ordered Hf0.75Zr0.25Se2 in C2/m, ε_biax = +1% in the (100) plane by r²SCAN+rVV10 => hole effective mass (harmonic mean over directions) 0.559 m₀
Cd3HgZnS5 in Cm by GGA-PBEsol => enthalpy of formation -0.6 eV per atom
rock-salt YN by r²SCAN => calculated E_gap 0.6 eV; vs lab value: band gap 1.5 eV
CuGaS2 in P6_3/mmc by LDA (remark: without LO-TO splitting) => highest optical phonon frequency at Γ 476 cm^-1; vs lab value: CuGaS2 (chalcopyrite, I-42d): highest zone-centre phonon 372 cm⁻¹ (Raman spectroscopy)
CdZn2S3 in I-4m2, +2% biaxial strain in the (001) plane by PBE0@PBE => calculated smallest valence-to-conduction band gap at the same k-point 3.233 eV
CdZnSSe in P3m1, with the lattice vectors of HgZnSSe by HSE06 => calculated E_gap 1.7 eV; vs lab value: Cd0.5Zn0.5S0.5Se0.5 (wurtzite, P63mc): band gap 2.45 eV (film, 300 K, optical transmission)
AuIn2 in Fm-3m by r²SCAN => DOS within ~0.2 eV of EF 0.335 states/eV per atom, mean Fermi velocity ⟨vF⟩ 11.98 10⁵ m/s
ErV in P-6m2 by GGA-PBEsol => atomic volume 19 Å^3/atom
PtAgCuAl in Pmmm by GGA-PBE => a-axis length 3.634 angstrom, b lattice parameter 3.900 angstrom, c-axis length 4.179 angstrom, crystallographic density Dx 11.03 g cm⁻³, average distance from each atom to its closest neighbor 2.665 angstrom, d_min(Cu–first shell) 2.665 angstrom
Heusler Ni2MnSn by r²SCAN (remark: doubtful: it includes the strain energy of another functional's geometry) => enthalpy of formation -0.3 eV per atom; vs lab value: formation enthalpy -118.8 kJ/mol (298 K, direct reaction calorimetry)
ordered MnSe0.5Te0.5 in P-4m2, with the lattice vectors of Cd2SeTe by GGA-PBEsol => maximum atom-resolved spin moment 4.394 Bohr magnetons
α-quartz SiO2 in P3_121, ε_biax = -0.75% in the (0001) plane by non-SCC DFTB (tight binding) => strain energy 0.332 meV per atom, average in-plane stress (tensile positive) -0.591 GPa
SnZrO3 in R3m, +1% biaxial strain in the (0001) plane, other dimensions held by GGA-PBEsol (remark: without LO-TO splitting) => highest optical phonon frequency at Γ 558 cm^-1
InGaAl4P6 in C222, -1.5% uniaxial strain parallel to [010] by GLLB-SC => hole effective mass (harmonic mean over directions) 0.348 m₀
Hf3As2S3 in P-62m by LDA (remark: doubtful: it includes the strain energy of another functional's geometry) => enthalpy of formation -1.2 eV per atom
Ca3Ag3PAs2 in P-6 by MACE-MPA-0 (machine-learned potential) => atomic volume 21 Å^3/atom
ordered BaS0.5Te0.5 in R-3m, +1.5% biaxial strain parallel to (0001), zero out-of-plane strain by HSE06@PBE => calculated E_gap 2.4 eV
ordered Ge0.5Si0.5O2 in Cmmm, under +4.5% shear between [010] and [100] by GW (G₀W₀@LDA) => calculated E_gap 5.1 eV
GeSnO4 in Cmmm by GW (G₀W₀@PBE) => calculated smallest valence-to-conduction band gap at the same k-point 2.235 eV
InAl2BSb4 in R3m by LDA => atomic volume 27 Å^3/atom
CaNi2Si2 in I4/mmm, at 6 GPa by GGA-PBE => atomic volume 15 Å^3/atom
K2Te in Fm-3m, external pressure of 1 GPa by GGA-PBEsol => calculated E_gap 2.3 eV
WZ AlAs by r²SCAN => atomic volume 23 Å^3/atom; vs lab value: AlAs (F-43m): volume 22.67 Å³/atom (diffraction)
rock-salt AlP in Fm-3m by GGA-PBEsol => atomic volume 16 Å^3/atom
Sr2HfLaO6 in Fm-3m by revPBE (remark: doubtful: it includes the strain energy of another functional's geometry) => enthalpy of formation -2.8 eV per atom
MnZnO3 in R32, +3% biaxial strain parallel to (0001), zero out-of-plane strain by LDA => total magnetic moment per atom 0.0 μ_B/atom
Sn2Ge3SiN8 in Cm, ε_biax = +1% in the (001) plane by r²SCAN => calculated smallest valence-to-conduction band gap at the same k-point 1.511 eV
VTaHfC3 in P3m1 by GGA-PBEsol => ρλ along the c-axis 19.77 10⁻¹⁶ Ω m²
PtCd4 in P4/nbm by GGA-PBE => calculated E_gap 0.0 eV
Fe3Co2Ni7 in Pmm2, ε_biax = +2.4% in the (001) plane by MACE-MPA-0 (machine-learned potential) => atomic volume 11 Å^3/atom
sulvanite-type Cu3TaS4, with the lattice vectors of Cu3TaSe4 by PET-OMAD-S (machine-learned potential) (remark: without LO-TO splitting) => highest optical phonon frequency at Γ 414 cm^-1; vs lab value: Cu3TaS4 (P-43m): highest zone-centre phonon 413 cm⁻¹ (nanostructure, Raman)
BiVTe4 in P-6m2 by GGA-PBE => DOS within ~0.2 eV of EF 0.581 states/eV per atom, spin polarisation of the electronic states near the Fermi level -26.53 %, maximum atom-resolved spin moment 0.853 Bohr magnetons